{"compound": "rock-salt GeSe", "space_group": "Fm-3m", "system": "at 2 GPa", "method": "DFT (PBEsol)", "unit-cell edge length a [angstrom]": 5.502, "density [g/cc]": 6.045, "mean nearest-neighbour distance [angstrom]": 2.751, "lab value": "GeSe (Pnma) at ambient pressure: density = 5.6 g/cm³; GeSe (high-temperature cubic B1, Fm-3m) at ambient pressure: a = 5.73 Å"}
{"compound": "CsNaF2", "space_group": "P4/mmm", "method": "r2SCAN+D3(BJ)", "electron band mass [m0]": 0.53}
{"compound": "Mg2AsBr", "space_group": "R-3m", "system": "-1% biaxial strain in the (10-10) plane", "method": "DFT-LDA", "calculated smallest valence-to-conduction band gap at the same k-point [eV]": 0.583}
{"compound": "titanium selenide TiSe", "space_group": "P63/mmc, hexagonal", "method": "DFT (PBEsol)", "atomic volume [Å^3/atom]": 17, "lab value": "volume = 17.06 Å³/atom (diffraction)"}
{"compound": "GeSn5O6", "space_group": "Cm, monoclinic", "method": "MACE-MPA-0 (machine-learned potential)", "atomic volume [Å^3/atom]": 19}
{"compound": "MgCaAsBr", "space_group": "Pmm2, orthorhombic", "method": "DFT (PBE)", "electron band mass [m0]": 0.21}
{"compound": "cubic CdF2", "method": "HSE06 hybrid DFT", "calculated Eg [eV]": 4.8, "lab value": "band gap = 8.0 eV (approximate value)"}
{"compound": "half-Heusler BiPtLu", "space_group": "F-43m, cubic", "method": "MACE-MPA-0 (machine-learned potential)", "longitudinal wave speed cL in a polycrystal [km s⁻¹]": 3.350, "aggregate shear-wave velocity VS [km s⁻¹]": 1.552, "ΘD (elastic) [K]": 179.4, "lab value": "Debye temperature = 190 K (cubic half-Heusler, calorimetric, specific heat)"}
{"compound": "Hf2GeSiO8", "space_group": "I-4, tetragonal", "method": "SevenNet-0 (machine-learned potential)", "formation energy from the elements [eV/atom]": -2.9}
{"compound": "hafnium chloride HfCl4", "space_group": "P2/c, monoclinic", "method": "r2SCAN meta-GGA", "electron band mass [m0]": 2.52}
{"compound": "beryllium cadmium zinc sulfide BeCd4Zn3S8", "space_group": "Pm, monoclinic", "method": "HSE06@PBE", "calculated smallest valence-to-conduction band gap at the same k-point [eV]": 2.742}
{"compound": "L21 CrCo2Si", "method": "RPBE", "atomic volume [Å^3/atom]": 11}